Computed values

When SiCl<sub>3</sub>Br (space group Pmn2<sub>1</sub>) is calculated with r2SCAN+D3(BJ) (remark: without LO-TO splitting), the highest phonon wavenumber at q = 0 (without LO–TO splitting) is 600 cm-1.
We ran PET-OMAD-S (machine-learned potential) on IrSbAs (space group P21/c) (remark: without LO-TO splitting) and found that its highest phonon wavenumber at q = 0 (without LO–TO splitting) is 292 cm-1.
When NaLaVO4 (space group P4/nmm) (-2.25% uniaxial strain along [001]) is calculated with r2SCAN (remark: not the ground state; without LO-TO splitting), the highest phonon wavenumber at q = 0 (without LO–TO splitting) is 971 cm-1.
We ran r2SCAN on α-quartz silicon(IV) oxide (space group P3<sub>2</sub>21) (under uniaxial strain of +0.5% in the [0001] direction) (remark: without LO-TO splitting) and found that its highest phonon wavenumber at q = 0 (without LO–TO splitting) is 1164 cm-1. In the lab, unstrained SiO2 (P3221) shows a highest zone-centre phonon of 1157 cm⁻¹ (1.5 K, infrared reflectivity fit).
When NbMoCN (space group R3m) is calculated with HSE06 (remark: without LO-TO splitting), the highest phonon wavenumber at q = 0 (without LO–TO splitting) is 731 cm-1.
When Ta<sub>8</sub>Cu (space group I4/mmm) is calculated with r2SCAN (remark: without LO-TO splitting), the highest phonon wavenumber at q = 0 (without LO–TO splitting) is 169 cm-1.
When ordered Si<sub>0.1</sub>Ge<sub>0.9</sub> (space group I-4m2) (uniaxially strained by +1.6% along [110], zero transverse strain) is calculated with Tersoff (force field) (remark: without LO-TO splitting), the highest phonon wavenumber at q = 0 (without LO–TO splitting) is 425 cm-1.
When Cs2CdO2 (space group I4/mmm) is calculated with PBEsol+D3 (remark: without LO-TO splitting), the highest phonon wavenumber at q = 0 (without LO–TO splitting) is 630 cm-1.
When CsCd4P2As (space group P4/mmm) is calculated with PBEsol (remark: without LO-TO splitting), the highest phonon wavenumber at q = 0 (without LO–TO splitting) is 257 cm-1.
We ran PET-OMat-S (machine-learned potential) on ScRh2NiB (space group P4/mmm) (remark: without LO-TO splitting) and found that its highest phonon wavenumber at q = 0 (without LO–TO splitting) is 605 cm-1.
We ran MACE-MPA-0 (machine-learned potential) on LuCuO<sub>2</sub> (space group R-3m) (+2% (10-10) biaxial strain) (remark: without LO-TO splitting) and found that its highest phonon wavenumber at q = 0 (without LO–TO splitting) is 592 cm-1.
We ran HSE06 on CaYPt<sub>2</sub> (space group P4/mmm) (remark: without LO-TO splitting) and found that its highest phonon wavenumber at q = 0 (without LO–TO splitting) is 229 cm-1.
We ran PBEsol on CsPdO<sub>6</sub>Br (space group P312) (at the lattice parameters of CsPdO<sub>6</sub>I) (remark: without LO-TO splitting) and found that its highest phonon wavenumber at q = 0 (without LO–TO splitting) is 627 cm-1.
When In<sub>7</sub>As<sub>2</sub>Sb<sub>5</sub> (space group R3m) is calculated with PET-MAD-S 1.6 (machine-learned potential) (remark: without LO-TO splitting), the highest phonon wavenumber at q = 0 (without LO–TO splitting) is 212 cm-1.
When TaPt<sub>8</sub> (space group I4/mmm) (under uniaxial strain of +0.8% in the [100] direction) is calculated with PET-OMat-S (machine-learned potential) (remark: without LO-TO splitting), the highest phonon wavenumber at q = 0 (without LO–TO splitting) is 170 cm-1.
We ran PET-OMat-S (machine-learned potential) on In2Al2PAs3 (space group P-4m2) (remark: without LO-TO splitting) and found that its highest phonon wavenumber at q = 0 (without LO–TO splitting) is 360 cm-1.
When In<sub>2</sub>PbBr<sub>2</sub>I<sub>2</sub> (space group C2/m) is calculated with r2SCAN (remark: without LO-TO splitting), the highest phonon wavenumber at q = 0 (without LO–TO splitting) is 116 cm-1.
When Ti<sub>3</sub>Pt<sub>3</sub>Ge<sub>2</sub>Pb (space group I-4m2) is calculated with PBEsol (remark: without LO-TO splitting), the highest phonon wavenumber at q = 0 (without LO–TO splitting) is 284 cm-1.
We ran PET-OMat-S (machine-learned potential) on ordered ZrMoAl<sub>0.75</sub>Ga<sub>0.25</sub> (space group Amm2) (-1.2% (001) biaxial strain) (remark: without LO-TO splitting) and found that its highest phonon wavenumber at q = 0 (without LO–TO splitting) is 366 cm-1.
We ran r2SCAN on WNi<sub>3</sub> (space group I4/mmm) (remark: without LO-TO splitting) and found that its highest phonon wavenumber at q = 0 (without LO–TO splitting) is 269 cm-1.
When RhPt2Sn (space group P4/mmm) (-2.4% uniaxial strain along [110]) is calculated with PET-OMat-S (machine-learned potential) (remark: without LO-TO splitting), the highest phonon wavenumber at q = 0 (without LO–TO splitting) is 198 cm-1.
When Ga7Al (space group Fm-3m) is calculated with PET-MAD-S 1.6 (machine-learned potential) (remark: without LO-TO splitting), the highest phonon wavenumber at q = 0 (without LO–TO splitting) is 188 cm-1.
When NbNi<sub>2</sub> (space group Immm) (+1.2% (001) biaxial strain) is calculated with r2SCAN (remark: without LO-TO splitting), the highest phonon wavenumber at q = 0 (without LO–TO splitting) is 236 cm-1.
When rhombohedral boron nitride (under uniaxial strain of -2% in the [11-20] direction) is calculated with rev-vdW-DF2 (remark: without LO-TO splitting), the highest phonon wavenumber at q = 0 (without LO–TO splitting) is 1397 cm-1. In the lab, unstrained BN (rhombohedral, ABC stacking, R3m) shows a highest zone-centre phonon of 1366 cm⁻¹ (powder, Raman spectroscopy).